Calculated properties

- orthorhombic CsNaPdP2 (Cmcm, orthorhombic): r2SCAN+rVV10 formation energy from the elements -0.55 eV per atom
- orthorhombic bismuth selenide bromide (BiSeBr) (Pnma, orthorhombic): r2SCAN+rVV10 with independent particles and r2SCAN+rVV10's gap, at long wavelengths static birefringence Δn (IPA) 0.256, static refractive index in the independent-particle approximation 3.03
- Ir3Ge7-type trimolybdenum heptaantimonide: PBEsol, Reuss's bound at 300 K PBEsol Reuss bulk modulus KR at 300 K 117.4 GPa; vs lab value: bulk modulus = 117 GPa (300 K, resonant ultrasound spectroscopy)
- ThIr2Be2 (I4/mmm): DFT-PBEsol theoretical density 13.90 g/cm3, D(EF) 0.35 per eV per atom
- ZrTi2S6 (P21/m): r2SCAN+rVV10 theoretical density 3.42 g/cm3, signed distance to the hull of all other phases (positive above) 15 meV atom⁻¹, cohesive energy 5.40 eV per atom
- tetragonal CaRe2Si2 (I4/mmm, tetragonal): DFT-PBEsol minimum plasma energy ħω_p over all directions 1.78 eV, maximum directional plasma frequency ωp,max 5.04 eV, rms group velocity of electrons at the Fermi energy 4.42 10⁵ m/s, ρλ 12.7 10⁻¹⁶ Ω m², product of bulk resistivity and mean free path along the most favourable axis 9.2 10⁻¹⁶ Ω m², ρ × λ (worst-case axis) 53.7 10⁻¹⁶ Ω m²
- rhombohedral Sb8Te3 (R-3m, rhombohedral): r2SCAN+rVV10 theoretical density 6.48 g/cm3, signed distance to the hull of all other phases (positive above) 4 meV atom⁻¹, cohesive energy 2.77 eV per atom, D(EF) 0.06 per eV per atom
- LaPd3S4 (Pm-3n): DFT-r2SCAN total magnetic moment per atom 0.00 μ_B/atom
- orthorhombic K3Ba3AsP2 (Cmcm, orthorhombic): r2SCAN+rVV10 (remark: without LO-TO splitting) highest phonon wavenumber at q = 0 (without LO–TO splitting) 206 cm-1
- monoclinic W3O6(BO3)2 (Cm, monoclinic): at 0 K, r2SCAN largest clamped electro-optic coefficient 18.07 pm/V, clamped Pockels figure of merit n³r maximised over direction 127.8 pm/V, maximum ratio of clamped n³r to the dielectric constant in the field direction 15.60 pm/V
- orthorhombic Al2TaO4(PO4) (P222_1, orthorhombic): r2SCAN+rVV10 total magnetic moment per atom 0.00 μ_B/atom
- orthorhombic FePdAs4 (Fdd2, orthorhombic): r2SCAN+rVV10 total magnetic moment per atom 0.00 μ_B/atom
- half-Heusler ScRhTe, temperature: 300, carriers: electrons, doping: 19: r2SCAN's bands with HSE06's correction to the gap (with spin-orbit coupling) calculated electronic band gap Eg with SOC included 0.93 eV
- KLaO2 (P4/nmm): r2SCAN+rVV10 lowest optical phonon frequency 64 cm-1, max. Gamma-point phonon frequency (incl. LO/TO splitting) 616 cm-1, total width of the hyperbolic bands 288 cm-1
- hexagonal disodium peroxide (Na2O2) (P-62m, hexagonal): HSE06, on the structure from r2SCAN+rVV10, of the electrons alone, at long wavelengths HSE06 refractive index 1.513, birefringence Δn calculated with HSE06 0.177
- hexagonal MgTi2C (P6_3/mmc, hexagonal): phonons alone in PBEsol, at 300 K electron MFP at 300 K 6.8 nm
- tetragonal In3Sn (P4/mmm, tetragonal): DFT-r2SCAN theoretical density 7.24 g/cm3, cohesive energy 2.56 eV per atom, D(EF) 0.47 per eV per atom
- tetragonal NaPtH2 (P4/mmm, tetragonal): phonons alone in PBEsol, at 300 K electron MFP at 300 K 37.1 nm
- KPt2 (Pmma): DFT-PBEsol cell volume per atom 22.9 Å3/atom
- orthorhombic tungsten hemiboride (W2B) (Cmcm, orthorhombic): linear response in PBEsol electron-phonon interaction constant λ 0.52
- rhombohedral HfGe2O6 (R3, rhombohedral): r2SCAN+rVV10 theoretical density 6.96 g/cm3, signed distance to the hull of all other phases (positive above) 139 meV atom⁻¹, cohesive energy 5.98 eV per atom
- beta-dizinc pyrophosphate (C2/m, monoclinic): DFT-HSE06 total (electronic + ionic) dielectric constant 17.7; vs lab value: Zn2P2O7 (α, C2/c): static permittivity = 7.5 (ceramic, microwave frequency, sintered at 875 C)
- NaYZnSe3 (R3m): r2SCAN+rVV10 formation energy from the elements -1.56 eV per atom
- trigonal LiYCu2P2 (P-3m1, trigonal): DFT-PBEsol ρ(300 K) 27.8 μΩ-cm
- CaPtP (P63/mmc): DFT-r2SCAN theoretical density 7.39 g/cm3, signed distance to the hull of all other phases (positive above) 29 meV atom⁻¹, cohesive energy 4.98 eV per atom, D(EF) 0.46 per eV per atom
- monoclinic ZnGaTeCl3 (C2/m, monoclinic): optB86b-vdW theoretical density 3.65 g/cm3, signed distance to the hull of all other phases (positive above) 49 meV atom⁻¹
- monoclinic Na2SiOTe2 (P2_1, monoclinic): DFT-r2SCAN formation energy from the elements -1.35 eV per atom
- orthorhombic LiCuHfS3 (Cmc2_1, orthorhombic): DFT-r2SCAN cell volume per atom 17.6 Å3/atom
- hexagonal SrCuSb (P-6m2, hexagonal): DFT-r2SCAN calculated electronic band gap 0.00 eV
- orthorhombic ordered In0.5Ga0.5N (Pna2_1, orthorhombic): a fit to the RPA's screening (on r2SCAN's bands) inverse screening length μ 1.36 Å⁻¹
- rhombohedral Na4H2Cl (R-3m, rhombohedral): r2SCAN+rVV10, for the best-conducting or the mean polarisation interband onset energy (interband ε₂ = 1, best-conducting or average polarisation) 4.03 eV, first plasmon energy Ep (best-conducting or mean polarisation) 1.70 eV
- tetragonal Pd3AuTl2Se (I4/mmm, tetragonal): r2SCAN+rVV10 formation energy from the elements -0.29 eV per atom